Simulation summary

When alpha-TiCr<sub>2</sub> (uniaxially strained by -0.5% along [111]) is calculated with r2SCAN, the lowest zone-center optical phonon frequency (negative if imaginary) is 236.8 1/cm.
When Hf3TaN3 [R3m] is calculated with SevenNet-0 (machine-learned potential), the lowest zone-center optical phonon frequency (negative if imaginary) is 52.82 1/cm.
We ran r2SCAN on AlBN<sub>2</sub> [P-4m2] and found that its lowest zone-center optical phonon frequency (negative if imaginary) is 246.9 1/cm, its isotropic average of the lattice thermal conductivity tensor at 300 K is 123.1 W m-1 K-1, its lattice thermal conductivity κ<sub>⊥</sub> (normal to c) at 300 K is 142.5 W m-1 K-1, its c-axis phonon thermal conductivity κ<sub>ph</sub> at T = 300 K is 84.42 W m-1 K-1 and its lattice thermal conductivity (κ<sub>xx</sub> + κ<sub>yy</sub> + κ<sub>zz</sub>)/3 at 300 K with one isotope per element is 126.8 W m-1 K-1.
We ran r2SCAN on silicon [Ia-3] (uniaxially strained by +1.2% along [111]) (remark: metallic, and in good metals electrons carry most of the heat; the lattice part leaves out scattering by electrons, so may be too high) and found that its lowest zone-center optical phonon frequency (negative if imaginary) is 174.5 1/cm, its isotropic average of the lattice thermal conductivity tensor at 300 K is 34.27 W m-1 K-1, its lattice thermal conductivity κ<sub>⊥</sub> (normal to c) at 300 K is 33.61 W m-1 K-1, its c-axis phonon thermal conductivity κ<sub>ph</sub> at T = 300 K is 35.61 W m-1 K-1 and its lattice thermal conductivity (κ<sub>xx</sub> + κ<sub>yy</sub> + κ<sub>zz</sub>)/3 at 300 K with one isotope per element is 35.44 W m-1 K-1. In the lab, unstrained Si (Ia-3) shows a thermal conductivity of 20 W/(m K) (polycrystal, 300 K, measured total).
When Ti<sub>3</sub>Ag [Pm-3n] (-1% (001) biaxial strain) is calculated with r2SCAN, the lowest zone-center optical phonon frequency (negative if imaginary) is 123.6 1/cm.
We ran r2SCAN on Sr2BiBr2 [I4/mmm] and found that its lowest zone-center optical phonon frequency (negative if imaginary) is 21.51 1/cm.
We ran HSE06 on Y<sub>4</sub>NO<sub>3</sub> [Pm-3m] and found that its lowest zone-center optical phonon frequency (negative if imaginary) is 165.7 1/cm.
We ran PBEsol on wurtzite silicon carbide ([11-20]–[1-100] shear strain: +2.4%) and found that its lowest zone-center optical phonon frequency (negative if imaginary) is 251.4 1/cm.
We ran HSE06 on orthorhombic molybdenum monoboride (-1.6% (001) biaxial strain) and found that its lowest zone-center optical phonon frequency (negative if imaginary) is 226.8 1/cm.
We ran PBEsol on Ba<sub>2</sub>Ag<sub>5</sub>LaSe<sub>5</sub>S [Cm] (+1% (010) biaxial strain) and found that its lowest zone-center optical phonon frequency (negative if imaginary) is 34.66 1/cm.
When La<sub>2</sub>MnCoSi<sub>6</sub> [Amm2] is calculated with PBEsol, the lowest zone-center optical phonon frequency (negative if imaginary) is 106.3 1/cm.
We ran r2SCAN on Nb<sub>3</sub>Ni<sub>2</sub> [I4/mmm] and found that its lowest zone-center optical phonon frequency (negative if imaginary) is 98.03 1/cm.
We ran PBEsol on TiMo<sub>2</sub>NbC<sub>4</sub> [Pmm2] and found that its lowest zone-center optical phonon frequency (negative if imaginary) is 96.47 1/cm.
We ran SevenNet-l3i5 (machine-learned potential) on LaRhAs [P63/mmc] and found that its lowest zone-center optical phonon frequency (negative if imaginary) is 56.78 1/cm.
When Cu2ZnGeTe4 [I-4] (-1.5% biaxial strain in the (001) plane) is calculated with PBEsol, the lowest zone-center optical phonon frequency (negative if imaginary) is 52.32 1/cm.
When NbRuMo4 [Cmm2] is calculated with PET-OMAD-S (machine-learned potential), the lowest zone-center optical phonon frequency (negative if imaginary) is -80.41 1/cm.
When TaW<sub>2</sub>MoP<sub>4</sub> [Pmm2] is calculated with PET-MAD-S 1.6 (machine-learned potential), the lowest zone-center optical phonon frequency (negative if imaginary) is 114.3 1/cm.
We ran SOGGA on ScSbS [P4/nmm] and found that its lowest zone-center optical phonon frequency (negative if imaginary) is 48.76 1/cm.
When Hf<sub>3</sub>ZrC<sub>2</sub>S<sub>2</sub> [P3m1] is calculated with MACE-MPA-0 (machine-learned potential), the lowest zone-center optical phonon frequency (negative if imaginary) is 63.42 1/cm.
When monoclinic Nb₄C₂SeSTe₂ [#8] (+1.5% biaxial strain in the (100) plane) is calculated with r²SCAN+D3(BJ), the lowest zone-center optical phonon frequency (negative if imaginary) is 94.37 1/cm.
When NbV<sub>5</sub>Sn<sub>2</sub> [P-4m2] is calculated with PET-OMat-S (machine-learned potential), the lowest zone-center optical phonon frequency (negative if imaginary) is 82.00 1/cm.
When LaFeF<sub>6</sub> [Fm-3m] is calculated with CAM-B3LYP, the lowest zone-center optical phonon frequency (negative if imaginary) is 21.64 1/cm.
When GaB2P3 [Imm2] is calculated with PBEsol, the lowest zone-center optical phonon frequency (negative if imaginary) is 135.6 1/cm.
We ran EAM (force field) on AuAg<sub>3</sub> [I4/mmm] (-2% (001) biaxial strain) and found that its lowest zone-center optical phonon frequency (negative if imaginary) is 97.55 1/cm.